C5V3W2 (I-4m2) by DFT-PBEsol -> N(E) within ~0.2 eV of EF 0.643 states/eV per atom
NiZn (P4/mmm), cell parameters taken from PdZn by DFT-r2SCAN -> net spin moment 0.00 μB per atom
Sn2SiGe3 (P3m1), -0.75% biaxial strain in the (0001) plane by GFN1-xTB (tight binding) -> volume 26.3 Å³ per atom
NaSb (P63/mmc), started as wurtzite by DFT-PBE -> volume 37.5 Å³ per atom [experiment: NaSb (P21/c): volume = 29.80 Å³/atom (diffraction)]
NbO4Ta (P-42_1m) by MACE-MPA-0 (machine-learned potential) -> bulk elastic modulus 249 GPa
AgHf2 (Cmmm) by SevenNet-l3i5 (machine-learned potential) -> volume 20.5 Å³ per atom
rock-salt TiN (Fm-3m) by MS2 -> volume 9.5 Å³ per atom [experiment: volume = 9.51 Å³/atom (diffraction)]
rhombohedral Bi (R-3m), -1.5% uniaxial strain along [1-100] by DFT-PBEsol -> mean transverse normal strain 0.553 %
C3Hf4N (Pm-3m) by DFT-r2SCAN (remark: doubtful: it includes the strain energy of another functional's geometry) -> heat of formation -1.38 eV per atom
CrMo7N8 (Pmm2), (001) in-plane biaxial strain of +2.4%, no out-of-plane cell relaxation by DFT-PBEsol -> mean nearest-neighbor separation 2.141 Å, shortest Mo–neighbor distance in the first coordination shell 2.128 Å, longest Mo–X distance (X = first-shell neighbor) 2.257 Å
AsW (P6_3mc) by DFT-r2SCAN -> D_calc 12.29 g cm⁻³, mean nearest-neighbor separation 2.517 Å, unit cell dimension a 3.050 Å, c-axis length 8.682 Å, average distance from the As site to its 4 nearest neighbors 2.523 Å
HfZr2GeO8 (I-4), -1% biaxial strain in the (001) plane by HSE06@PBE -> calculated E_gap 6.31 eV
SnGePb3 (Cm) by DFT-PBE -> N(E) within ~0.2 eV of EF 0.236 states/eV per atom
Si8TaV2Zr (C222) by WC (remark: doubtful: it includes the strain energy of another functional's geometry) -> heat of formation -0.51 eV per atom
gamma-CuTi (P4/nmm) by SevenNet-0 (machine-learned potential) -> volume 14.4 Å³ per atom [experiment: volume = 14.22 Å³/atom (diffraction)]
GaN2Y (P4/mmm), at p = 3 GPa by WC (remark: doubtful) -> N(E) within ~0.2 eV of EF 0.141 states/eV per atom
RbLaTa2O7 (P4/mmm), +1% biaxial strain in the (110) plane by DFT-PBEsol -> E_strained − E_unstrained 1.193 meV per atom, half-trace of the in-plane stress tensor (compression negative) 1.478 GPa
AlGaLu2O6 (R3), cell parameters taken from In2GaAlO6 by HSEsol -> calculated lowest direct band-gap energy E_dir 5.941 eV
CdZnSeTe (R3m) by SevenNet-0 (machine-learned potential) -> heat of formation -0.57 eV per atom
GeMoSi3V (Amm2), at p = 4.5 GPa by DFT-PBEsol -> volume 13.0 Å³ per atom
MnO8RbW2 (C2/c) by PBE+U -> maximum site-projected spin moment 3.830 μ_B
SnS2, sheet by DFT-HSE06 -> ionization potential 7.37 eV
MgZn2O3 (P3m1), P3m1 order with 33% unlike pairs by SevenNet-0+D3(BJ) (machine-learned potential) -> heat of formation -1.90 eV per atom
BaSrTi2O6 (Pmm2) by MACE-MPA-0 (machine-learned potential) -> volume 12.9 Å³ per atom
La2RuVO6 (P4/mmm) by DFT-PBE -> unit cell dimension a 3.998 Å, c-axis length 7.682 Å, D_calc 7.110 g cm⁻³, mean nearest-neighbor separation 2.106 Å, shortest La–neighbor distance in the first coordination shell 2.746 Å, longest La–X distance (X = first-shell neighbor) 2.829 Å
BrCdCsI2 (Pmmm), uniaxially strained by +2.4% along [010], zero transverse strain by DFT (LDA) -> lowest ω_opt(Γ) (< 0 if imaginary) 25.22 cm⁻¹
CFLa2 (R-3m) by DFT-PBEsol -> heat of formation -1.50 eV per atom
Mo2STe3 (P3m1) by rev-vdW-DF2 -> volume 23.2 Å³ per atom
PbSn (P6_3/mmc) by DFT-r2SCAN -> volume 31.9 Å³ per atom
Ge2Hg3K2Se8 (C2) by PET-OMat-S (machine-learned potential) -> heat of formation -0.51 eV per atom
eta carbide (Fe2C), (100)-plane biaxial strain: +1.5% by BLYP -> N(E) within ~0.2 eV of EF 0.821 states/eV per atom, spin polarization around the Fermi energy -54.22 %, maximum site-projected spin moment 1.608 μ_B
rutile tin dioxide (P4_2/mnm), uniaxially strained by -3% along [001], zero transverse strain by rigid-ion Morse (force field) (remark: without LO-TO splitting) -> highest Γ-point phonon frequency 889 cm⁻¹ [experiment: unstrained SnO2 (rutile, P42/mnm): highest zone-centre phonon = 777 cm⁻¹ (single crystal, B2g mode)]